Computed values

La2Cr2CSi2 (I4/mmm), pressure: 6 GPa; PBEsol+DMFT; largest long-lived d-shell local moment in the paramagnetic state 0.425 μ_B; max. instantaneous d moment 1.942 μ_B; quasiparticle mass renormalization 1.260
Ir2CoNiAl4 (P4mm); r²SCAN; volume per atom 12.6 Å³ per atom
Li3TaS3Te (R3m); MACE-MPA-0 (machine-learned potential) (remark: without LO-TO splitting); maximum zone-center phonon frequency (no LO-TO splitting) 435 cm⁻¹
GeSi5 (R32); PET-OMat-S (machine-learned potential); E_form 0.02 eV/atom
B3Sb2As (P3m1); GW (G0W0 from r2SCAN); calculated direct band gap 1.801 eV
Pb3SnSe4 (I-42m); HSE; calculated VBM–CBM gap 0.00 eV
Y8Pd (P-62m), under biaxial strain of -1.6% in the (0001) plane; GGA-PBEsol; D(E) averaged from about 0.2 eV below to about 0.2 eV above E_F 1.209 states/eV per atom; strain energy per atom 3.793 meV per atom; direction-averaged in-plane stress σ_ip (positive for tension) -1.393 GPa
chalcopyrite copper gallium sulfide (I-42d); GW (G0W0 from r2SCAN); calculated direct band gap 1.679 eV; vs measured: band gap = 2.53 eV (with an exciton binding energy of 29 meV added, extrapolated to 0 K, by photoluminescence, on a single crystal)
ordered AlP0.125As0.375Sb0.5 (C2), [010] axis strained by +1.5%, remaining dimensions unchanged; mBJ+SOC; calculated direct band gap 1.840 eV
MgPb3Sn2S6 (P3m1), under biaxial strain of -1% in the (0001) plane; GGA-PBEsol; volume per atom 23.4 Å³ per atom
HfZrPtS3Se3 (Cm); rev-vdW-DF2 (remark: doubtful); extinction coefficient at 589 nm 1.985
ordered SrHf0.5Ti0.5O3 (P4mm); GGA-PBEsol (remark: doubtful); reciprocal of the direction-averaged inverse hole effective mass 1.354 mₑ
hexagonal close-packed ruthenium; GW (G0W0 from PBE); calculated VBM–CBM gap 0.00 eV; vs measured: band gap = 0 eV (a metal, no gap)
K2NiF4-type strontium orthostannate (I4/mmm), pressure: 1.5 GPa; GGA-PBEsol; reciprocal of the direction-averaged inverse hole effective mass 1.302 mₑ
Fe2PtNiN (P4/mmm); rVV10; magnetic moment 1.23 μB/atom
TiCuAgF8 (P3m1), pressure: 4 GPa; r²SCAN (remark: doubtful); D(E) averaged from about 0.4 eV below to about 0.4 eV above E_F 0.129 states/eV per atom; largest local spin magnetic moment μ_spin 0.827 μ_B